Computed values

Formula & Space group & System & Theory & Remark & Result & observed \\
\hline
Ga4BP5 & I-4m2, tetragonal & - & PET-OMat-S+D3(BJ) (machine-learned potential) & - & mean atomic volume 18 Å³/atom & - \\
Zn2Pt4Y3Ca & C2, monoclinic & - & LDA & doubtful: it includes the strain energy of another functional's geometry & formation energy from the elements -1.0 eV atom⁻¹ & - \\
InAl4PAs4 & R3m & - & r²SCAN & - & formation energy from the elements -0.6 eV atom⁻¹ & - \\
SnLiCsS2 & C2/m, monoclinic & - & DD-PBE0 & - & computed energy gap 2.5 eV & - \\
InSeO3F & P2_1/m, monoclinic & - & LDA & - & formation energy from the elements -1.5 eV atom⁻¹ & - \\
chalcopyrite AlGaN2 & - & (001) in-plane biaxial strain of -0.75% & DD-r²SCANH & - & computed direct gap E_g,dir 4.925 eV & - \\
LiPt4Cd3 & I4/mmm, tetragonal & - & GGA-PBEsol & - & formation energy from the elements -0.4 eV atom⁻¹ & - \\
PbGeSnSSe2 & Amm2, orthorhombic & - & mBJ & doubtful: the gap is so narrow that the bands may be inverted & hole eff. mass (directional harmonic avg.) 0.136 m0 & - \\
ZnO & R3m, rhombohedral & - & GGA-PBEsol & - & mean atomic volume 12 Å³/atom & ZnO (P63mc): volume 11.90 Å³/atom (298 K, diffraction) \\
Gd3YIr6Ga2 & R3m & - & GGA-PBEsol & - & magnetic moment 1.8 μB per atom & - \\
As2SnSe5 & P1 & - & rVV10 & - & electron band mass 0.51 m0 & - \\
Ag2S & Cmcm & - & r²SCAN & - & lattice parameter b 6.987 angstrom; unit-cell parameter c 7.395 angstrom; crystal density 6.713 g/cc; average nearest-neighbor distance ⟨d_NN⟩ 2.443 angstrom & Ag2S (phase not stated): density 7 g/cm³ (acanthite or argentite, not distinguished) \\
Sn7STe6 & R-3m & - & r²SCAN & - & formation energy from the elements -0.3 eV atom⁻¹ & - \\
Co4S3OCl4 & P3m1, trigonal & - & rVV10 & - & crystal density 4.018 g/cc; average nearest-neighbor distance ⟨d_NN⟩ 2.168 angstrom; unit cell dimension a 6.437 angstrom; unit-cell parameter c 5.641 angstrom; mean distance between the Co site and its first-shell neighbors 2.245 angstrom & - \\
NiRhMg4 & P4/mmm, tetragonal & - & SevenNet-l3i5 (machine-learned potential) & - & compression modulus 52 GPa & - \\
Z-phase CrTaN & - & (001) in-plane biaxial strain of -1.5% & r²SCAN & - & lattice strain perpendicular to the (001) planes 0.853 % & - \\
AlScCu2S4 & I-42m, tetragonal & - & GGA-PBEsol & without LO-TO splitting & highest optical phonon frequency at Γ 430 cm-1 & - \\
CaB2Se4 & Cccm & - & HSE & - & mean atomic volume 21 Å³/atom & - \\
ilmenite-type MgGeO3 & R-3 & - & GGA-PBEsol & - & Hill-averaged shear modulus G_H 99.76 GPa; VRH Young's modulus 252.1 GPa; single-crystal elastic constant C11 357.0 GPa; single-crystal elastic constant C12 138.1 GPa; single-crystal elastic constant C13 84.34 GPa; single-crystal elastic constant C33 291.7 GPa & - \\
PbSnHf4As6 & I-42m, tetragonal & (100) in-plane biaxial strain of +1.6% & r²SCAN & - & mean in-plane stress (negative in compression) 3.695 GPa & - \\
Zn2LiNaI6 & Cm, monoclinic & - & r²SCAN+D3(BJ) & - & formation energy from the elements -1.2 eV atom⁻¹ & - \\
Mo2ZrHfSi2 & Cm, monoclinic & - & r²SCAN+SOC & - & formation energy from the elements -0.6 eV atom⁻¹ & - \\
Ru4FeMnV2 & I4/mmm, tetragonal & - & GGA-PBEsol & - & speed of sound (shear waves, polycrystal) 3.235 km s⁻¹; Θ_D (elastic) 460.4 K & - \\
WAl & P4/mmm & on the lattice of TiAl & LDA & - & N(E) within ~0.2 eV of E_F 0.834 states/eV per atom; Fermi velocity averaged over the Fermi surface 5.605 10⁵ m/s & - \\
NbSi4GeC4 & Cm & - & r²SCAN & - & formation energy from the elements 0.1 eV atom⁻¹ & - \\
Ga3NPSb & P1 & - & SG4 & - & N(E) within ~0.4 eV of E_F 0.143 states/eV per atom & - \\
Bi2Ag2LaSr & P-3m1, trigonal & - & PET-MAD-S 1.6 (machine-learned potential) & - & single-crystal elastic constant C44 21.67 GPa; Poisson's ratio (Hill) 0.283; longitudinal sound velocity v_l (polycrystalline) 2.972 km s⁻¹; speed of sound (shear waves, polycrystal) 1.636 km s⁻¹; Θ_D (elastic) 175.8 K & - \\
BaHOBr & P6_3mc, hexagonal & - & GGA-PBEsol & - & low-frequency dielectric constant 7 & - \\
ZnHgMgSe3 & P3m1, trigonal & -3% (11-20) biaxial strain, out-of-plane dimension fixed & Hartree-Fock & - & lowest Γ-point phonon frequency excluding acoustic modes (imaginary reported as negative) 34.36 cm-1 & - \\
InMgIBrCl & Pmmm, orthorhombic & - & GGA-PBEsol & doubtful: the cell and its end members may not have kept one structure & energy of mixing ΔE_mix (reference states: MgInBr2Cl and MgInI2Cl, both in space group P4/mmm) 2.836 meV/atom & - \\
Zn3HgCdS5 & Imm2, orthorhombic & - & r²SCAN & - & hole eff. mass (directional harmonic avg.) 0.367 m0 & - \\
VNbC2 & P-6m2 & - & r²SCAN & - & formation energy from the elements -0.5 eV atom⁻¹ & - \\